NbMnBiO6 (P312), pH: 0 by derived from a Pourbaix diagram (r2SCAN, with tabulated energies of ions and oxides) → maximum Pourbaix decomposition energy per Mn atom at pH 0 from 1.23 to 1.8 V 0.97 eV
TaMnO4 (P-1) by derived from a Pourbaix diagram (r2SCAN+U, with tabulated energies of ions and oxides) → maximum Pourbaix decomposition energy per Mn atom at pH 0 from 1.23 to 1.8 V 1.44 eV
MoMnTeO6 (P21212) by derived from a Pourbaix diagram (r2SCAN+rVV10, with tabulated energies of ions and oxides) → maximum Pourbaix decomposition energy per Mn atom at pH 0 from 1.23 to 1.8 V 4.51 eV